{"formula": "AlB2P2As", "sg": "I-4m2", "case": "-1% biaxial strain in the (001) plane", "xc": "HSE06", "calculated VBM–CBM gap [eV]": 1.19}
{"formula": "epsilon-FeSi-type NiSi", "xc": "MVS", "calculated VBM–CBM gap [eV]": 0.00, "expt.": "NiSi (Pnma): band gap = 0 eV (a metal, no gap)"}
{"formula": "CaGeCl4", "sg": "C2/m", "xc": "HSE06", "calculated VBM–CBM gap [eV]": 3.86}
{"formula": "BaMg2N2", "sg": "P-3m1", "case": "at 9 GPa", "xc": "HSE06", "calculated VBM–CBM gap [eV]": 1.85}
{"formula": "NiBa3O4", "sg": "R-3c", "xc": "RS-DDH", "calculated VBM–CBM gap [eV]": 3.60}
{"formula": "In4GeO8", "sg": "C2/m", "xc": "r²SCAN", "calculated VBM–CBM gap [eV]": 1.70}
{"formula": "ordered Sn0.375Ge0.625", "sg": "Pmm2", "xc": "PBEsol", "calculated VBM–CBM gap [eV]": 0.00}
{"formula": "TeSO4", "sg": "Ima2", "xc": "PBEsol+D3(BJ)", "calculated VBM–CBM gap [eV]": 3.13}
{"formula": "HgBiAs", "sg": "R3m", "case": "on the lattice of HgSbAs", "xc": "HSE06", "calculated VBM–CBM gap [eV]": 0.00}
{"formula": "IrCuK2H6", "sg": "P-3m1", "case": "+0.5% biaxial strain in the (0001) plane", "xc": "HSE06", "calculated VBM–CBM gap [eV]": 3.24}
{"formula": "VTe2", "sg": "P-3m1", "case": "+3.6% shear strain between [1-100] and [0001]", "xc": "rVV10", "calculated VBM–CBM gap [eV]": 0.00}
{"formula": "SrCuO6I", "sg": "P312", "case": "+1.5% uniaxial strain along [1-100], other dimensions held", "xc": "HSE06", "remark": "doubtful: two programs disagree under PBEsol", "calculated VBM–CBM gap [eV]": 2.65}